Computed values

[r2SCAN shifted to the HSE06 gap] Na2PdSe2 (space group Immm): α at 589 nm (direct transitions only) = 12 per μm
[r2SCAN with HSE06 band edges] barium pentatitanate (space group P21/c), substitutional lanthanum impurity at the barium site, Δμ at the growth limit of lowest defect ΔH_f (remark: further charges may be stable): formation energy with the Fermi level at midgap = -1.20 eV
[hybrid DFT (HSE06)] Rb2U2TiS6 (space group C2/m): computed E_g (direct) = 0.62 eV
[r2SCAN+rVV10] Ag2CdSiTe2Se2 (space group Fmm2): Se rms displacement from equilibrium along a, ⟨u_a²⟩^(1/2), at 298 K = 0.125 angstrom, rms vibrational amplitude of Se in the b direction at 298 K = 0.162 angstrom, square root of the c-axis mean-square displacement (MSD) of Se at 298 K = 0.138 angstrom
[DFT (r2SCAN)] Zr6IrIn (space group R-3): V_zz at the Ir nucleus = -5.27 ×10²¹ V/m², EFG asymmetry parameter η at the Ir site = 0.00
[r2SCAN+rVV10] I4/mmm PbF4(001) on Pnma BaBr2(100): interface dipole barrier = 1.33 eV
[DFT (r2SCAN)] CuRh2O4 (space group I41/amd): magnon stiffness = 260 meV Å², A_exch = 1.4 pJ/m
[DFT (r2SCAN)] AuZnAl (space group Fddd): V_zz at the Au nucleus = 9.12 ×10²¹ V/m², EFG asymmetry parameter η at the Au site = 0.60, Au NQCC (absolute value) = 121 MHz, highest nuclear quadrupole resonance frequency of gold = 63.9 MHz
[DD-RSH-CAM] Ba2Cu2Cd2S5 (space group C2/m), substitutional nitrogen impurity at the sulfur site, site multiplicity 4, Wyckoff letter i, coordinates 0.13, 0, 0.44: charge-state transition level (0/−) referenced to the VBM = 1.41 eV, charge-state transition level (0/−) under the CBM = 1.35 eV
[r2SCAN+rVV10] indium sesquiselenide (space group Cc): rms atomic displacement of indium per Cartesian direction at 298 K = 0.127 angstrom, rms atomic displacement of selenium per Cartesian direction at 298 K = 0.130 angstrom
[r2SCAN+SOC] YFeCuSi2 (space group I-4m2): Fe orbital magnetic moment (spin quantization axis along [110]) = 0.052 μB, local orbital moment on Fe for spin quantisation along the c axis = 0.052 μB
[G₀W₀@PBE] monoclinic copper germanium sulphide, based on the r2SCAN crystal structure: computed E_g (direct) = 0.73 eV; vs measured: band gap = 1.59 eV (exciton photoluminescence)